DFT results

Q: What does r²SCAN give for the Ta-Ti-Ir compound Ta₂Ti₃Ir (space group R3̄m, #166)?
A: The volume is 16.6 Å³/atom.

Task: estimate the PBEsol result for TaW2Ti2 (space group I4/mmm).
Answer: volume 16.2 Å³/atom

Q: What does r²SCAN give for ordered PbSe₀.₈Te₀.₂ (space group R3m, #160)?
A: The volume is 33.7 Å³/atom.

Task: estimate the MS1 result for KLiRbIrH₆ (space group F4̄3m, #216).
Answer: volume 14.4 Å³/atom

Task: estimate the HSE06 result for L12 VIr₃ (+1.5% [001] uniaxial strain).
Answer: volume 13.7 Å³/atom
Experimentally, unstrained VIr3 (Pm-3m) has a volume of 13.85 Å³/atom (diffraction).

Task: estimate the PBEsol result for CdAs2 (space group I4122) (-1.6% uniaxial strain along [110]).
Answer: volume 24.4 Å³/atom

Task: estimate the r²SCAN result for In3Al2N5 (space group I-4m2).
Answer: volume 13.3 Å³/atom

Task: estimate the rVV10 result for SnHfS₂Se₂ (space group P3m1, #156).
Answer: volume 25.0 Å³/atom

Q: What does PBEsol give for the Sc-Cu-Sn compound ScCuSn (space group P6₃mc, #186)?
A: The volume is 18.5 Å³/atom.

Q: What does r²SCAN give for Ga₃B₄P₇ (space group I4̄m2, #119)?
A: The volume is 15.0 Å³/atom.

Task: estimate the PBEsol result for indium telluride (In₄Te₃) (space group R3̄m, #166).
Answer: volume 29.5 Å³/atom
In the lab, In4Te3 (Pnnm) shows a volume of 31.62 Å³/atom (diffraction).

Task: estimate the PBEsol result for Ba2Ti3O8 (space group C2/m).
Answer: volume 14.2 Å³/atom

Q: What does SOGGA give for Mg2AlNbO6 (space group Fm-3m)?
A: The volume is 10.8 Å³/atom.

Task: estimate the MS0 result for Ba3AsBr3 (space group Pm-3m).
Answer: volume 41.6 Å³/atom

Q: What does EAM (force field) give for the Ti-Ag compound TiAg₃ (space group P6₃/mmc, #194)?
A: The volume is 17.4 Å³/atom.

Task: estimate the sX-LDA result for cubic BaSnO₃.
Answer: volume 13.4 Å³/atom
As measured, BaSnO3 (Pm-3m) has a volume of 13.87 Å³/atom (diffraction).